DFT results

| formula | symmetry | case | method | remark | result | observed |
|---|---|---|---|---|---|---|
| zinc-blende BeSe | F-43m | Sn substituting for Be, 1 in 16 | PET-OMat-S (machine-learned potential) | - | substitution energy E_sub 3.2 eV | - |
| orthorhombic SeS (selenium monosulfide) | P2_12_12_1 | N_S (site 2 of 2), 1 out of 16 | TM | - | total magnetic moment per cell 1 μB; maximum atom-resolved spin moment 0.265 μB | - |
| tetragonal ordered Ta0.5Nb0.5Ru3 | I4/mmm | neutral V_Ta, 32-atom supercell | PBEsol | - | electronic DOS in a window of about ±0.4 eV centered on the Fermi energy 1.160 states/eV per atom | - |
| monoclinic ordered Mg0.25Zn0.75O | Pm | N_O (site 4 of 4), 12.5% N doping | HSE06 | doubtful | computed widest gap in the density of states around E_F 1.054 eV | Mg0.25Zn0.75O (alloy, P63mc): band gap = 3.83 eV (film, optical absorption) |
| triclinic PbS4Sn2Zn | P1 | - | PBEsol | - | volume per atom 24 Å3/atom | - |
| (100) tetragonal CsKS surface | P4/nmm | 10.1-Å-thick slab | r2SCAN | - | computed band gap 2.2 eV | - |
| tetragonal Te2Y | P4/nmm | - | optPBE-vdW | - | electronic DOS in a window of about ±0.2 eV centered on the Fermi energy 0.190 states/eV per atom | - |
| trigonal CoCs2FS2 | P-3m1 | Ba_Cs, 1 out of 8 | HSE06 | doubtful | computed widest gap in the density of states around E_F 1.972 eV | - |
| (0001) rhombohedral Ge2Ni3 surface | R-3m | 12.2-Å-thick slab | PBEsol+DMFT | - | computed band gap 0.0 eV | - |
| tetragonal MgSe4SiTl2 | I-42m | - | TASK | - | electron band mass 0.34 m₀ | - |
| wurtz-stannite Ag2CdGeS4 | - | Br_S (site 2 of 3), 1 out of 16 | r2SCAN | - | computed widest gap in the density of states around E_F 0.672 eV; computed energy separation between the highest filled and lowest empty states 0.000 eV | undoped Ag2CdGeS4 (Pna21): band gap = 2.32 eV (UV/vis/NIR diffuse reflectance) |
| Y4BSe3 | Cmmm | - | LDA | - | electronic DOS in a window of about ±0.4 eV centered on the Fermi energy 0.310 states/eV per atom | - |
| cubic perovskite strontium nickelate | - | neutral V_Sr, 40-atom supercell | PBEsol+DMFT | - | long-time d-shell moment in the paramagnet (maximum over sites) 0.109 μB; largest instantaneous d-shell magnetic moment 1.263 μB | - |
| (110) tetragonal AlIr2Mo surface | P4/mmm | 8.0-Å-thick slab | HSE06 | doubtful: it includes the strain energy of another functional's geometry | surface energy 3.1 J/m^2 | - |
| SrCuBi | Cmcm | - | r2SCAN | - | incompressibility 46 GPa | - |
| triclinic Ga2MnS3Te | P1 | Zn_Ga (site 1 of 2), 1 out of 10 | r2SCAN+rVV10 | doubtful: it includes the strain energy of another functional's geometry | substitution energy E_sub 0.8 eV | - |